Simulation summary

1. tetragonal NaMgBN2 [I-4m2], -2.25% uniaxial deformation along [001], cell otherwise fixed: HSE06 calculated direct band gap 4.140 eV
2. CaLuLiS3 [C2/m]: r2SCAN formation energy from the elements -2.20 eV per atom
3. tetragonal Ni-Ag-Bi compound NiAgBi4 [P4/mmm]: HSE06 formation energy from the elements 0.05 eV per atom
4. rhombohedral Au3TaSSe3 [R3m]: DD-PBE0 calculated Eg 1.20 eV
5. monoclinic NaC2S2 [C2/m]: PBEsol static dielectric constant ε0 8.6
6. monoclinic K2HSBr [P2_1/m]: LDA direction-averaged hole mass mh (harmonic mean) 1.404 m0
7. hexagonal Ti4AsInN2 [P-6m2]: optB88-vdW electronic density of states near the Fermi level (within about 0.2 eV) 0.487 states/eV per atom
8. LiAlTe2 [I4/mcm]: PBEsol frequency of the lowest Γ-point optical mode (negative values denote imaginary frequencies) -72.82 1/cm
9. rhombohedral SbInTe2 [R-3m]: r2SCAN (remark: without LO-TO splitting) maximum zone-center phonon frequency (no LO-TO splitting) 124 1/cm
10. HfSSe [P3m1], at 1.5 GPa: LDA average volume per atom 21.1 A^3/atom
11. monoclinic Ca2CdI5Br [Cm]: rVV10 average volume per atom 37.9 A^3/atom
12. cubic Co-Fe-Al compound Co2FeAl [Fm-3m], -1% (001) biaxial strain: PBEsol electronic density of states near the Fermi level (within about 0.2 eV) 0.285 states/eV per atom, average electron speed at the Fermi level 5.893 10⁵ m/s, spin polarization P close to the Fermi level 51.00 %, maximum local spin moment 2.720 Bohr magnetons, total energy per atom referenced to zero strain 1.780 meV/atom, avg. in-plane stress (+ = tension) -2.675 GPa; vs measured: CoFe0.5Al0.5 (Pm-3m): ordered moment 2.68 μB (film, 10 nm, for Fe, 300 K, XMCD sum rules)
13. tetragonal Sc-Ga-Al compound ScGaAl [P4/nmm]: r2SCAN (remark: doubtful) free-carrier plasma energy in the ab plane 4.629 eV
14. rhombohedral magnesium lanthanum titanium oxide MgLa2TiO6 [R-3]: r2SCAN frequency of the lowest Γ-point optical mode (negative values denote imaginary frequencies) -28.23 1/cm, average ε∞ 4.851, n_avg (long-wavelength limit, mean over directions) 2.202, birefringence Δn (ne − no) -0.063
15. tetragonal titanium iron sulfide TiFe4S4 [I4/m]: PET-OMat-S (machine-learned potential) average volume per atom 14.9 A^3/atom
16. hexagonal rubidium beryllium phosphide RbBeP [P6_3/mmc]: sX-LDA calculated Eg 1.11 eV
17. CsMg4SbBi2 [P4/mmm]: r2SCAN (remark: doubtful) average ε∞ 8.430, n_avg (long-wavelength limit, mean over directions) 2.904
18. PNO [P-4]: PET-OMat-S (machine-learned potential) Tr(κL)/3 at room temperature 27.89 W/mK, κ_lat ⊥ c at room temperature 31.54 W/mK, c-axis component of the lattice thermal conductivity tensor at room temperature 20.60 W/mK, average lattice thermal conductivity of the isotopically pure crystal at room temperature 27.91 W/mK
19. Ca3SSe2 [Immm]: PBEsol (remark: doubtful) CBM effective mass 0.38 m0
20. cubic W-Pd compound W3Pd [Pm-3n]: PBEsol formation energy from the elements 0.17 eV per atom
21. rhombohedral BaSrAsBr [R3m]: r2SCAN formation energy from the elements -1.88 eV per atom
22. orthorhombic yttrium tungsten nitride Y2WN4 [Fddd], using the La2WN4 cell parameters: GW (G₀W₀@HSE06) calculated direct band gap 2.409 eV
23. rhombohedral Nb-W compound Nb2W5 [R-3m], (0001) in-plane biaxial strain of +1%, no out-of-plane cell relaxation: vdW-DF3-opt2 calculated Eg 0.00 eV
24. monoclinic Cs-K-Au-Bi compound CsK3Au2Bi2 [Pm]: mBEEF average volume per atom 39.4 A^3/atom